DFT results

Formula & Space group & System & Theory & Remark & Result & measured \\
\hline
In5P2As3 & Cm, #8 & neutral As-on-P antisite (site 1 of 2), 30-atom cell & HSE03 & - & calculated largest Eg near the Fermi energy 0.320 eV; calculated HOMO-LUMO energy gap ΔEHL 0.320 eV & In5P2As3 (alloy, F-43m): band gap 0.79 eV (film, 77 K, photoluminescence) \\
CsCl-type LaZn & Pm-3m & - & PBE+D4 & - & Fermi velocity averaged over the Fermi surface 4.197 10⁵ m/s & - \\
AgTcO4 & I4_1/a, #88 & neutral Ag vacancy, 24-atom cell, from the pure elements & LDA & - & formation enthalpy 1.54 eV & - \\
CaGe2 & P-3m1 & (11-20) surface, 6.1 Å film & rev-vdW-DF2 & - & E_vac − EF 4.22 eV & - \\
MoReSe4 & Cm, #8 & - & rev-vdW-DF2 & doubtful: it includes the strain energy of another functional's geometry & formation energy -0.37 eV per atom & - \\
(010)-oriented TaW surface & Cmme, #67 & 11.5 Å film & PBEsol & - & E_vac − EF 4.92 eV & - \\
(110)-oriented β-GaN surface & - & 11.1 Å film & PBE & - & ionization potential 5.79 eV & GaN (P63mc): ionisation energy 7.5 eV (p-type; sum of electron affinity and band gap) \\
B2Al3P4As & R3m, #160 & neutral P vacancy (site 3 of 4), 40-atom cell, from the pure elements & LDA & doubtful: it includes the strain energy of another functional's geometry & formation enthalpy 3.65 eV & - \\
Al6AsP2Sb3 & P31m, #157 & - & PBE & doubtful: the gap is so narrow that the bands may be inverted & conduction-band effective mass 0.14 mₑ & - \\
BiSbSeTe2 & - & neutral Sb vacancy (next to 6 Te) in a sheet, 20-atom cell & PBE & doubtful & E_vac − EF 4.92 eV & - \\
Sn2SSe3 & P-3m1 & Nb substituting for Sn (next to 6 Se), 25% Nb & PBE & doubtful & net spin magnetization integrated over the cell 0.100 μB; largest local spin magnetic moment μ_spin 0.101 μB & - \\
W2TaMoGe2Si6 & I4mm, #107 & - & MACE-MPA-0 (machine-learned potential) & - & bulk modulus K 246 GPa & - \\
Cd5SSe4 & Imm2, #44 & neutral Li interstitial, 30-atom cell, from the pure elements & r2SCAN+D3(BJ)-ATM & doubtful: it includes the strain energy of another functional's geometry & formation enthalpy -0.40 eV & - \\
orthorhombic MgSiN2 & - & - & LDA & - & calculated minimum direct band gap 4.381 eV & MgSiN2 (Pna21): smallest direct gap 6.35 eV (film, optical transmittance) \\
PtS2 & P-3m1, #164 & 2D slab, 1 layer & MACE-MPA-0+D3(BJ) (machine-learned potential) & - & cleaving energy 0.66 J m⁻² & - \\
(110)-oriented CoNiSi surface & F-43m, #216 & 5.7 Å film & PBE & - & net spin moment 0.52 μB/atom & - \\